{"compound": "tetragonal Ba2NbSnO6", "space_group": "P4/mmm", "method": "SevenNet-0 (machine-learned potential)", "remark": "without LO-TO splitting", "highest zone-center phonon frequency [cm-1]": 517}
{"compound": "rhombohedral LaCeH6", "space_group": "R-3m", "method": "PET-OMat-S (machine-learned potential)", "remark": "without LO-TO splitting", "highest zone-center phonon frequency [cm-1]": 1025}
{"compound": "rhombohedral Sb2S3 (antimony trisulfide)", "space_group": "R-3m", "system": "+0.75% (0001) biaxial strain", "method": "PBE+D3(BJ)", "remark": "without LO-TO splitting", "highest zone-center phonon frequency [cm-1]": 284}
{"compound": "InAlPBi", "space_group": "Pmm2", "method": "r²SCAN", "remark": "without LO-TO splitting", "highest zone-center phonon frequency [cm-1]": 350}
{"compound": "cubic RhCoAl2", "space_group": "Fm-3m", "method": "SevenNet-0 (machine-learned potential)", "remark": "without LO-TO splitting", "highest zone-center phonon frequency [cm-1]": 283}
{"compound": "trigonal tellurium", "system": "+2% (0001) biaxial strain", "method": "GGA-PBEsol", "remark": "without LO-TO splitting", "highest zone-center phonon frequency [cm-1]": 128, "observed": "unstrained Te (trigonal, P3121): highest zone-centre phonon = 140 cm⁻¹ (300 K, Raman scattering)"}
{"compound": "Hg3S2Te", "space_group": "P3m1", "method": "Stillinger-Weber (force field)", "remark": "without LO-TO splitting", "highest zone-center phonon frequency [cm-1]": 338}
{"compound": "monoclinic GeHf2N4", "space_group": "P21/m", "method": "PET-OMat-S (machine-learned potential)", "remark": "without LO-TO splitting", "highest zone-center phonon frequency [cm-1]": 849}